DFT results

Calculations on a film with its surfaces parallel to the (010) planes of HfO₂ (≈8 Å thick, Hf → W substitution at the outermost Hf sites) with PBEsol yield a calculated direct band gap of 1.530 eV. With r²SCAN, we obtain for substitutional phosphorus on the selenium site in Cu₂BaSe₂ (I4/mmm) (1 out of 10) a calculated widest DOS gap near the Fermi level E_F of 0.493 eV and a calculated HOMO-LUMO energy gap ΔE_HL of 0.000 eV. In experiments on undoped Cu2BaSe2 (Pnma), the band gap is 1.63 eV (diffuse reflectance). With PBE, we obtain for a (001)-oriented surface of rutile RhO₂ (4.6 Å thick layer) a WF of 5.18 eV. Calculations on a (110)-oriented surface of α-Ta (18.6 Å thick layer) with PBEsol yield a WF of 4.85 eV. Experimentally, it has a work function of 4.8 eV (single crystal, (110) face, linear temperature fit extrapolated to 0 K, thermionic emission).